Calculated properties

Q: What does r2SCAN meta-GGA give for TiTaMnFe [F-43m, cubic]?
A: The shear modulus is 120 GPa, the Young's modulus is 308 GPa, the Poisson ratio is 0.28, the density is 10.5 g/cm³, the hydrostatic bulk modulus is 230 GPa and the universal anisotropy index is 0.48.

Q: What does r²SCAN+U give for spinel CdCr2O4 [Fd-3m]?
A: The net moment is 0.86 μB/atom.

Q: What does r2SCAN meta-GGA give for MnPdZn2 [Fm-3m]?
A: The interband ε2 (0.5 eV) is 11, the interband ε2 (0.75 eV) is 5.7, the interband ε2 (1 eV) is 6.0, the interband ε2 (1.25 eV) is 7.8, the interband ε2 (1.5 eV) is 11 and the interband ε2 (2 eV) is 7.9.

Q: What does r2SCAN meta-GGA give for Ba3Ga2Sn4 [C2/m, monoclinic]?
A: The states at the Fermi level is 0.50 per eV per atom.

Task: estimate the r²SCAN+rVV10 result for C6H4CoN4O2 [P212121, orthorhombic].
Answer: volume 10.7 Å³/atom
Measurements on it find a volume of 11.41 Å³/atom (293 K, diffraction).

Q: What does r2SCAN meta-GGA give for YbHgO2 [R-3m]?
A: The mean Bader charge (Yb) is 2.07 e, the mean Bader charge (Hg) is 0.48 e and the mean Bader charge (O) is -1.27 e.

Q: What does r2SCAN meta-GGA give for ScZrInGa [P4mm, tetragonal]?
A: The log moment slope with log volume is 1.69 and the hydrostatic bulk modulus is 89.1 GPa.

Task: estimate the r2SCAN meta-GGA result for Na6CdF12 [R-3, rhombohedral].
Answer: mean Bader charge (Na) 0.91 e, mean Bader charge (Cd) 1.63 e and mean Bader charge (F) -0.59 e

Task: estimate the r2SCAN meta-GGA result for Au5GaSb [P4/mmm, tetragonal].
Answer: energy of formation 0.03 eV/atom

Q: What does r2SCAN meta-GGA give for ZrTa2N4 [Cmcm, orthorhombic]?
A: The density is 10.8 g/cm³.

Task: estimate the r2SCAN meta-GGA result for Hf2Pd2In [P4/mbm, tetragonal].
Answer: electrons per atom (filled shells, In 5p) 2.5 and band centre from the Fermi level (filled shells, In 5p) -2.92 eV

Task: estimate the r²SCAN+rVV10 result for KCaPmBr6 [P-31c, trigonal] (remark: 4f levels left out).
Answer: energy above hull 36 meV/atom and density 3.59 g/cm³

Task: estimate the r²SCAN+rVV10 result for cesium uranyl bromide [P21/c, monoclinic].
Answer: field gradient Vzz (O) -0.31 ×10²¹ V/m², field gradient's asymmetry (O) 0.30, quadrupole coupling size (O) 0.192 MHz and highest NQR line (O) 0.057 MHz

Task: estimate the r²SCAN+rVV10 result for Fr2CuBrCl6 [I4/mmm, tetragonal].
Answer: electron mass (in the ab plane) 0.31 m_e

Q: What does r²SCAN+rVV10 give for germanium antimonide [C2/m, monoclinic]?
A: The electrons per atom (filled shells, Ge 4s) is 1.4, the band centre from the valence band top (filled shells, Ge 4s) is -9.28 eV, the electrons per atom (filled shells, Ge 4p) is 2.7, the band centre from the valence band top (filled shells, Ge 4p) is -4.00 eV, the electrons per atom (filled shells, Sb 5s) is 1.7 and the band centre from the valence band top (filled shells, Sb 5s) is -9.34 eV.

Task: estimate the r2SCAN meta-GGA result for HfCo4Ir [F-43m, cubic].
Answer: permittivity at 633 nm (ε1) -5.3 and permittivity at 633 nm (ε2) 20

Q: What does r2SCAN meta-GGA give for La3Cu3Al8 [Immm, orthorhombic]?
A: The absorption of a small sphere in water (400 to 700 nm) is 12 μm²/μm³ and the absorption of a small sphere in water (700 to 1350 nm) is 4.0 μm²/μm³.

Q: What does r²SCAN+U give for BaCo(SO4)2 [P-1, triclinic]?
A: The calculated least direct gap slope with log volume is -0.36 eV, the log moment slope with log volume is 0.01 and the hydrostatic bulk modulus is 45.1 GPa.

Q: What does r2SCAN meta-GGA give for YTaGe [I4/mmm, tetragonal]?
A: The largest spin moment within a sphere is 0.18 μB.

Task: estimate the HSE06 hybrid DFT result for Rb2K2ZnBi2 [R-3m, rhombohedral].
Answer: calculated band gap 0.99 eV

Q: What does r²SCAN+rVV10 give for K3CeP2S8 [P21/c, monoclinic]?
A: The electrons per atom (filled shells, S 3p) is 4.7 and the band centre from the valence band top (filled shells, S 3p) is -3.14 eV.

Task: estimate the r²SCAN+rVV10 result for FeTaSe2 [P21/c, monoclinic].
Answer: energy of formation -0.55 eV/atom

Task: estimate the HSE06 hybrid DFT result for Lu6IrBr10 [P-1, triclinic].
Answer: calculated band gap 0.48 eV

Q: What does r2SCAN meta-GGA give for Sr2RhAgC [P4/mmm, tetragonal]?
A: The interband ε2 (0.5 eV) is 5.9, the interband ε2 (0.75 eV) is 7.8, the interband ε2 (1 eV) is 9.4, the interband ε2 (1.25 eV) is 13, the interband ε2 (1.5 eV) is 14 and the interband ε2 (2 eV) is 14.